V5W3 [P4/mmm] by DFT-r2SCAN => calculated VBM–CBM gap 0.00 eV
PdSiTe [Pca2_1], +2% (100) biaxial strain by DFT-HSE06 => calculated VBM–CBM gap 0.00 eV
CoPtPdNi5 [P4/mmm], -1% uniaxial strain parallel to [110] by PBEsol+DMFT => calculated VBM–CBM gap 0.00 eV
KAlO2 [Pbca] by DFT-HSE06 => calculated VBM–CBM gap 5.87 eV
MoTaS4 [Pmmn] by HSE06+D3(BJ) => calculated VBM–CBM gap 0.00 eV
Mg2Mn2S3Se [R3m] by DFT-r2SCAN (remark: not the ground state) => calculated VBM–CBM gap 1.27 eV
Zr3SnSe6Te2 [P1], 1 GPa by rev-vdW-DF2 => calculated VBM–CBM gap 0.00 eV
C16H12N8Te2 [P-1] by HSE06+D3 => calculated VBM–CBM gap 2.77 eV
Be2ZnCd5S8 [C2] by SG4 => calculated VBM–CBM gap 1.80 eV
Sn3V3C4Ge2 [Pmm2] by BEEF-vdW => calculated VBM–CBM gap 0.00 eV
Hf3CoNi2Si3 [P3m1], +4.5% uniaxial strain along [0001] by WC => calculated VBM–CBM gap 0.00 eV
BaGa4O7 [Pmn2_1], -1% (001) biaxial strain by DFT-HSE06 => calculated VBM–CBM gap 4.66 eV
In2Ga3AlAs6 [C222], +3% biaxial strain in (001), no Poisson relaxation by Hartree-Fock => calculated VBM–CBM gap 6.13 eV
BaSrLaNbO6 [Cm] by GW (G0W0@r2SCAN) => calculated VBM–CBM gap 4.83 eV
Cl [Cmce], 1.5 GPa by GW (G0W0@HSE06) => calculated VBM–CBM gap 6.34 eV
Au2Al [C2/c] by DFT-r2SCAN => calculated VBM–CBM gap 0.00 eV; vs measured: Au2Al (phase not stated): band gap = 0 eV (metallic, no gap)
Ta2WB6 [R-3m], +2% uniaxial strain parallel to [11-20] by WC => calculated VBM–CBM gap 0.00 eV
TeAsBr [P3m1] by evGW0@r2SCAN => calculated VBM–CBM gap 1.73 eV
BaAlInPo4 [P4222] by DFT-r2SCAN => calculated VBM–CBM gap 0.95 eV
SnMoS4, 2D slab, in-plane strain: +3.2%, biaxial by DFT-HSE06 => calculated VBM–CBM gap 0.42 eV
CSe2 [P4_2/mnm], 3 GPa by HSE06+D3 => calculated VBM–CBM gap 2.20 eV
V3Ru2 [P4/mmm], +1% (110) biaxial strain by WC => calculated VBM–CBM gap 0.00 eV
Ca3In3Sn2VO14 [P321] by DFT-r2SCAN => calculated VBM–CBM gap 1.86 eV
CoNb [Pm-3m], lattice parameters set to CoV values by DFT-HSE06 => calculated VBM–CBM gap 0.00 eV
In4PbGe3Te4 [Pm] by r2SCAN+D3(BJ) => calculated VBM–CBM gap 0.00 eV
Zn3P2 [R-3c] by TM => calculated VBM–CBM gap 0.00 eV; vs measured: Zn3P2 (tetragonal, P42/nmc): band gap = 1.5 eV (direct)
In7Te10 [R32], 1.5 GPa by evGW0@PBEsol => calculated VBM–CBM gap 1.74 eV
SnY4S7 [P-3m1], 1 GPa by DFT-HSE06 => calculated VBM–CBM gap 2.03 eV
Sr8Te3SeH8 [C2/m] by DFT-r2SCAN => calculated VBM–CBM gap 2.13 eV
GeS [Imma], 3 GPa by r2SCAN+D3(BJ) => calculated VBM–CBM gap 0.19 eV; vs measured: GeS (Pnma) at ambient pressure: band gap = 1.59 eV (single crystal, room-temperature absorption)
HgCd3S3Te [P3m1], lattice parameters set to HgZn3S3Te values by TASK => calculated VBM–CBM gap 0.43 eV
GdAg2In [P4/mmm], P4/mmm order with 67% unlike pairs by HISS => calculated VBM–CBM gap 0.00 eV